DFT-PBEsol gives KSi₂P₃ in C2/c an E_form of -0.4 eV per atom.

BEEF-vdW predicts that C15 TaV₂ in Fd3̄m has an average volume per atom of 15 A^3/atom. As measured, it has a volume of 15.29 Å³/atom (diffraction).

optB88-vdW gives A-type Ce₂O₃ an average volume per atom of 15 A^3/atom. Experiment gives Ce2O3 (P321) a volume of 15.80 Å³/atom (diffraction).

DFT-PBE predicts that L12 FePd3 in Pm-3m has an average volume per atom of 15 A^3/atom.

BLYP predicts that perovskite CaSnO₃ has a cell parameter a of 5.800 Å, a cell parameter along the b axis of 8.076 Å and a lattice parameter c of 5.627 Å. Experimentally, CaSnO3 (Pnma) has a = 3.92 Å (perovskite, cubic or pseudocubic perovskite cell, on the paper's own axes).

OFR2 gives rhombohedral BiI₃ an E_form of -0.5 eV per atom. Measurements on BiI3 (R-3) find a formation enthalpy of -150.6 kJ/mol, or -0.3902 eV/atom (298 K).

r2SCANh gives perovskite TbMnO₃ an E_form of -3.1 eV per atom.

PBE+U predicts that zincochromite (ZnCr₂O₄) has a rigidity modulus μ of the isotropic aggregate of 73.3 GPa, a Young's modulus (isotropic average) of 193 GPa, an effective isotropic Poisson ratio of 0.316, a C11 of 252 GPa, a C12 of 135 GPa and a C13 of 135 GPa.

r2SCAN+rVV10 gives hexagonal GaS a cell parameter a of 3.579 Å and a lattice parameter c of 15.565 Å. In the lab, GaS (P63/mmc) shows a = 3.585, c = 15.5 Å (hP8).

PBE+D3 gives rock-salt CaO in Fm3̄m an E_form of -3.1 eV per atom. In experiments on it, the formation enthalpy is -635 kJ/mol (298 K, Kubaschewski thermochemical tables).

SCAN gives Cs3As in P63cm a cell parameter a of 10.820 Å and a lattice parameter c of 11.225 Å. Measurements on it find a = 10.783, c = 11.147 Å (293 K, diffraction).

DFT-PBE predicts that rock-salt AgCl has a calculated minimum direct energy gap of 2.89 eV. In the lab, it shows a smallest direct gap of 5.15 eV.